First-principles data

We ran isotropic Eliashberg theory in r2SCAN on HfTaC2 (space group R-3m) and found that its r2SCAN-based critical temperature within the isotropic Migdal–Eliashberg formalism is 3.6 K. When HfTi5N5 (space group C2/m) is calculated with DFT (r2SCAN), the relative spread of the superconducting gap Δ_k across the Fermi surface in r2SCAN is 68 %, the clean-limit coherence length is 105 nm, the λ_L (clean limit, r2SCAN) is 66 nm, the λ⟨ω²⟩ (r2SCAN) is 881 meV² and the α²F-weighted log-average phonon energy from r2SCAN is 32.5 meV. We ran hybrid DFT (HSE06) on AgHg2InTe4 (space group I-42m) (temperature: 300) and found that its BTE-predicted c-direction phonon thermal conductivity κ_ph at 300 K in HSE06 is 1.24 W/m-K. When SrCa2Rh (space group Cmcm) is calculated with DFT (r2SCAN), the average volume per atom is 32.1 Å^3/atom. When a (100)-oriented Cu2ZnSnTe2Se2 surface (space group C2) is calculated with r2SCAN+rVV10, the surface energy per unit area is 0.45 J/m2. When PdTiF6 (space group R-3) is calculated with DFT (r2SCAN), the maximum local magnetic moment is 1.45 μB, the saturation magnetisation μ_0M_s is 0.00 T and the FM stabilisation energy against the most favourable competing order is -9 meV per magnetic atom. When Li2Ta4O11 (space group R-3c) is calculated with DFT (r2SCAN), the net magnetic moment μ is 0.00 μ_B/atom. We ran DFT (r2SCAN) on DyCoSn (space group Pnma) (remark: 4f moments left out) and found that its net magnetic moment μ is 0.00 μ_B/atom. When La3Nb2N6 (space group I4/mmm) is calculated with optB86b-vdW, the average volume per atom is 15.1 Å^3/atom. Measurements on it find a volume of 15.17 Å³/atom (155 K, diffraction). When BiSb3Te6 (space group Pm) is calculated with r2SCAN+rVV10, the compression modulus is 30 GPa. When Bi0.5Sb1.5Te3 (alloy, R-3m) is measured, the bulk modulus is 43.7 GPa (initial sample before powdering, 4 mass% excess Te, ultrasonic). When NaAg4Ga2 (space group P4_2/mnm) is calculated with DFT (r2SCAN), the theoretical energy gap is 0.00 eV. We ran phonons alone in r2SCAN, at 300 K on In3S4 (space group Fd-3m) and found that its electronic mean free path ℓ at T = 300 K from r²SCAN, with any spin–orbit coupling correction included is 1.8 nm and its phonon-limited electrical resistivity at 300 K (r2SCAN, including any spin-orbit correction) is 145.25 μΩ-cm. When HgSbP (space group R3m) is calculated with rev-vdW-DF2, the net magnetic moment μ is 0.00 μ_B/atom. We ran isotropic Eliashberg theory in r2SCAN on Zr2SnN (space group P6_3/mmc) and found that its r2SCAN-based critical temperature within the isotropic Migdal–Eliashberg formalism is 2.2 K. When a (02-1)-oriented Y9U5O28 surface (space group P-1) is calculated with DFT (r2SCAN), the surface energy per unit area is 0.83 J/m2. When VWMnCo9 (space group R3m) (gap: HSE06) is calculated with an index that was given by hand (remark: with an index that was given by hand), the mask ΔBF between two pitches is 10.2 nm, the layer thickness d (OD = 3, λ = 193 nm) is 79 nm, the image contrast of the mask's dense lines is 96.0 %, the index of refraction of the film at 193 nm is 1.24 and the k (film, λ = 193 nm) is 1.40. We ran r2SCAN+rVV10 on a (010)-oriented AgMgGaSe3 surface (space group Cm) and found that its surface energy per unit area is 0.45 J/m2. When a (112)-oriented MgNiP surface (space group Pnma) (without spin polarization) is calculated with DFT (r2SCAN), the surface energy per unit area is 1.08 J/m2. We ran DFT (r2SCAN) on a (110)-oriented BiIn2O5 surface (space group C2/c) and found that its surface energy per unit area is 0.69 J/m2. When LiGdSn2 (space group Cmcm) is calculated with DFT (r2SCAN), the average volume per atom is 23.7 Å^3/atom. We ran DFT (r2SCAN) on SrPdAs (space group P6_3/mmc) and found that its average volume per atom is 23.7 Å^3/atom. When Rb2Mn3Br8 (space group R-3m) is calculated with r2SCAN+U+rVV10, Reuss's bound at 300 K, the bulk modulus at 300 K (Reuss average, r2SCAN+U) is 18.7 GPa. When monoclinic Ba2BiTaO6 is calculated with r2SCAN0, the theoretical smallest valence-to-conduction band separation at the same k-point is 4.54 eV, the D_calc is 8.13 g cm⁻³ and the energy relative to competing phases is 22 meV per atom. Measurements on Ba2BiTaO6 (R-3) find a band gap of 3.2 eV (film, 40 nm, optical absorption). We ran r2SCANh on BaCd(CO3)2 (space group R-3) and found that its theoretical smallest valence-to-conduction band separation at the same k-point is 5.42 eV, its D_calc is 4.44 g cm⁻³ and its energy relative to competing phases is 30 meV per atom. We ran DFT (r2SCAN) on a (100)-oriented Cu2ZnSiTe2S2 surface (space group C2) (remark: may be polar) and found that its surface energy per unit area is 0.87 J/m2. We ran Boltzmann equation in r2SCAN+rVV10 on CdZn2Te3 (space group Cc) and found that its off-diagonal share of the lattice thermal conductivity at 300 K from r2SCAN Boltzmann transport is 2.03 %, its highest-to-lowest directional ratio of lattice thermal conductivity κ_l at 300 K obtained by solving the BTE with r2SCAN force constants is 1.14, its r2SCAN BTE phonon thermal conductivity κ_ph in the direction of poorest heat conduction at 300 K is 5.47 W/m-K, its average phonon linewidth-to-frequency ratio at 300 K from the Boltzmann transport equation with r2SCAN is 1.27 % and its average κ_L at 300 K (BTE, r2SCAN) is 5.88 W/m-K. When cesium tetraperoxotantalate (Cs3Ta(O2)4) (space group I-42m) is calculated with hybrid DFT (HSE06), the net magnetic moment μ is 0.00 μ_B/atom. When CuPt-ordered GaAs0.5P0.5 (space group R3m) is calculated with Boltzmann equation in r2SCAN, the off-diagonal share of the lattice thermal conductivity at 300 K from r2SCAN Boltzmann transport is 0.00 %, the highest-to-lowest directional ratio of lattice thermal conductivity κ_l at 300 K obtained by solving the BTE with r2SCAN force constants is 1.10, the r2SCAN BTE phonon thermal conductivity κ_ph in the direction of poorest heat conduction at 300 K is 39.32 W/m-K, the average phonon linewidth-to-frequency ratio at 300 K from the Boltzmann transport equation with r2SCAN is 0.60 % and the average κ_L (r2SCAN, 300 K) is 42.1 W/m-K. Experiment gives GaAs0.5P0.5 (alloy, F-43m) a thermal conductivity of 0.14 W/(cm K) (polycrystal, 273 K, Te-, Se- or Si-doped, n = 2-4e18 cm-3). We ran r2SCAN, for the best-conducting or the mean polarisation on dicobalt silicide (Co2Si) (space group Pnma) (remark: above a zero of ε1 at 1.27 eV that is too damped to count) and found that its E_pl of the lowest plasmon mode (best-conducting or average polarization) is 22.46 eV. When ordered Cd0.75Zn0.25S (space group Pmn2_1) is calculated with r2SCAN+rVV10, the r2SCAN phonon thermal conductivity in the a direction at 300 K from Boltzmann transport theory is 6.91 W/m-K, the r2SCAN lattice thermal conductivity κ_L in the b direction at 300 K from the phonon Boltzmann equation is 6.66 W/m-K, the lattice thermal conductivity along the c axis at 300 K (BTE, r2SCAN) is 7.74 W/m-K, the cutoff MFP giving half of the total lattice thermal conductivity at 300 K by the BTE with the r2SCAN meta-GGA is 121.0 nm, the directionally averaged lattice thermal conductivity κ_l at 300 K for a monoisotopic composition (Peierls–Boltzmann equation, r2SCAN) is 7.35 W/m-K and the relative weight of four-phonon processes in the scattering of heat-conducting phonons at 300 K from r2SCAN with van der Waals interactions is 26.7 %. We ran hybrid DFT (HSE06) on Cu3MgFe2O8 (space group C2/m) (temperature: 300) (remark: without scattering by spins) and found that its largest eigenvalue of the κ_l tensor at 300 K (HSE06 + BTE) is 27.32 W/m-K, its mean phonon thermal conductivity κ_ph at 300 K for isotopically pure material (Boltzmann transport, HSE06) is 24.85 W/m-K, its κ_L along a at 300 K (HSE06, BTE) is 22.32 W/m-K, its κ_ph,b (300 K, HSE06 BTE) is 27.32 W/m-K and its BTE-predicted c-direction phonon thermal conductivity κ_ph at 300 K in HSE06 is 24.99 W/m-K. When Ag2Ga2SeS3 (space group C2) is calculated with DFT (r2SCAN), the D_calc is 4.94 g cm⁻³, the energy relative to competing phases is 3 meV per atom and the cohesive energy E_c is 3.46 eV per atom.